First-principles data

Experimentally, MgSe (phase not stated) has a refractive index of 2.44 (at 589 nm). Experimentally, MgSe (rock-salt, Fm-3m) has an electronic permittivity of 5.95. We ran DFT-PBEsol on NiAs-type MgSe and found that its min. optical phonon freq. at Γ (imag. as negative) is 125.8 cm^-1, its average electronic part of the relative permittivity is 6.710, its direction-averaged n(0) is 2.591 and its optical birefringence (extraordinary minus ordinary) is 0.000.
When Co2NiRuSi8 (Cmmm) (P = 2.5 GPa) is calculated with DFT-PBEsol, the longest Si bond length in the first coordination shell is 2.952 angstrom and the relative change in volume ΔV/V_0 is -1.290 %.
We ran DFT-PBEsol on O6PtSSr2 (C2/m) and found that its formation energy per atom is -1.77 eV atom⁻¹.
When Mg3Na2Te4 (P-43m) is calculated with PET-OMAD-S (machine-learned potential), the bulk modulus B is 27 GPa.
When F3LiMg (Pm-3m) is calculated with PBE+D3(BJ), the bulk modulus B is 77 GPa.
As measured, unstrained CSi (R3m) has a volume of 10.36 Å³/atom (diffraction). When 4H-CSi (+1.5% biaxial strain parallel to (0001)) is calculated with GFN1-xTB (tight binding), the V/N is 11.6 Å3/atom.
When O8ScTa2Y (P2) (biaxially strained by +1.6% in the (001) plane, cell otherwise fixed) is calculated with DFT-PBE, the calculated bandgap is 4.16 eV.
When K2Te (Fm-3m) is measured, a = 8.168 Å (antifluorite) and the density is 2.51 g/cm³ (fluorite, X-ray). We ran DFT-PBE on K2Te (Fm-3m) and found that its unit cell dimension a is 8.240 angstrom, its mass density is 2.443 g/cm³, its average distance from each atom to its closest neighbor is 3.568 angstrom, its shortest Te–X distance (X in the first shell) is 3.568 angstrom and its longest Te bond length in the first coordination shell is 3.568 angstrom.
When cubic O3SrTi (Pm-3m) (-1% biaxial strain parallel to (110)) is calculated with PET-OMat-S (machine-learned potential), the strain energy is 2.739 meV/atom and the mean in-plane stress σ_∥ (positive = tensile) is -3.633 GPa.
When Fe2PdPt (P4/mmm) (-1% biaxial strain parallel to (100)) is calculated with DFT-PBE, the V/N is 13.9 Å3/atom.
We ran DFT (LDA) on Pt3SSe7Ta (P3m1) and found that its formation energy per atom is -0.47 eV atom⁻¹.
When Al5InP6 (P31m) is calculated with DFT-PBE, the V/N is 21.7 Å3/atom.
We ran DFT-PBEsol on Cr3FeSi4 (R3) (remark: doubtful) and found that its net magnetization is 0.32 μ_B/atom.
We ran rev-vdW-DF2 on WMo3SeTe7 (P3m1) (-1.5% uniaxial strain along [11-20]) and found that its mean transverse strain ε_trans is 0.291 %.
When Cs2AuF4 (I4/mmm) is calculated with optB88-vdW (remark: doubtful: it includes the strain energy of another functional's geometry), the formation energy per atom is -2.26 eV atom⁻¹.
When PPt2SnY (P4/nmm) is calculated with DFT-PBEsol, the formation energy per atom is -0.89 eV atom⁻¹.